Simulation summary

At the PBEsol level, PtS (P42/mmc) (-0.75% biaxial strain parallel to (001)) shows a volume of 18.1 A^3/atom. Measurements on unstrained PtS (P42/mmc) find a volume of 18.36 Å³/atom (diffraction).
According to TM, ZrTaNb (P3m1) has a N(E) within ~0.2 eV of E_F of 1.433 states/eV per atom and an average v_F of 2.902 10⁵ m/s.
According to SOGGA11, CH4N2Se (P4/nmm) has a hole eff. mass (directional harmonic avg.) of 2.402 mₑ.
According to PBE0, MgCdPbHgSe4 (I-4) (at 3 GPa) has a calculated band gap of 2.31 eV.
At the r2SCAN level, Ag6ZnGa (P-6m2) shows a volume of 16.7 A^3/atom.
According to DD-r2SCANH, Rb2NaCoH6 (P-3m1) has a calculated band gap of 6.14 eV.
According to PBEsol, Sr2ScTaO6 (P4/mmm) has an elastic stiffness constant C33 of 310.0 GPa, an elastic stiffness constant C44 of 67.23 GPa, a Poisson's ratio from the Hill-averaged bulk and shear moduli of 0.262, a polycrystalline longitudinal sound velocity of 6.822 km s⁻¹, a transverse elastic wave velocity in the polycrystal of 3.873 km s⁻¹ and a Debye temperature from elastic constants of 542.3 K.
At the rSCAN level, ordered Ba0.5Sr0.5ZrO3 (Imm2) shows a calculated smallest direct gap of 4.090 eV.
At the HSE06 level, BaCu2SiSe4 (I222) shows a calculated smallest direct gap of 1.746 eV. In experiments on BaCu2SiSe4 (P3221), the band gap is 2.62 eV (powder).
At the PET-OMAD-S (machine-learned potential) level, rhombohedral Bi ((10-10)-plane biaxial strain: +2%, cell clamped out of plane) shows an E(ε) − E(0) of 6.115 meV/atom and an average in-plane stress (tensile positive) of 1.340 GPa.
According to LDA, CaCu2O2 (I41/amd) has a volume of 12.3 A^3/atom.
At the SevenNet-0 (machine-learned potential) level, Al3Cu4 (I4/mmm) (under uniaxial strain of +0.5% in the [001] direction) shows a volume of 13.1 A^3/atom.